DFT results

| Compound | Space group | Case | Theory | Remark | Result | experiment |
|---|---|---|---|---|---|---|
| Pt₃CoGeSi₃ | No. 6 | pressurized to 8 GPa | DFT-PBE | - | largest Pt–ligand distance in the first coordination shell 2.913 Å; volumetric strain -4.028 % | - |
| NbLuO₄ | No. 65 | - | SCAN | - | effective mass of electrons 0.87 m_0 | - |
| CsCl-type CsBr | Pm-3m | +2.4% biaxial strain in the (110) plane, other dimensions held | GLLB-SC | - | calculated E_g 8.16 eV | unstrained CsBr (Pm-3m): band gap = 7.3 eV |
| Nb3Te5Se | Cm | - | PET-OMat-S (machine-learned potential) | - | modulus of rigidity (Hill average) 41.26 GPa; E_VRH 101.0 GPa; polycrystalline Poisson's ratio ν (Hill average) 0.223; longitudinal sound velocity v_l (polycrystalline) 4.002 km s⁻¹; transverse sound velocity v_t of the polycrystalline aggregate 2.388 km s⁻¹; elastic Debye temperature θ_D 267.7 K | - |
| CdHgTe2 | P-6m2 | at 1 GPa | PET-OMAD-S (machine-learned potential) | - | volume per atom 32.1 Å^3/atom | - |
| YScIn2N4 | R-3m | - | DFT-PBEsol | - | B_0 183 GPa | - |
| ordered Mg₀.₂₅Zn₀.₇₅O | No. 6 | (010) biaxial strain, ε = +0.75% | DFT-r2SCAN | - | calculated E_g 1.58 eV | Mg0.25Zn0.75O (alloy, wurtzite, P63mc): band gap = 3.8 eV (film, 300 K, optical absorption) |
| ScInO₃ | No. 156 | - | DFT-PBEsol | doubtful | directionally averaged hole effective mass (harmonic mean) 1.274 m_0 | - |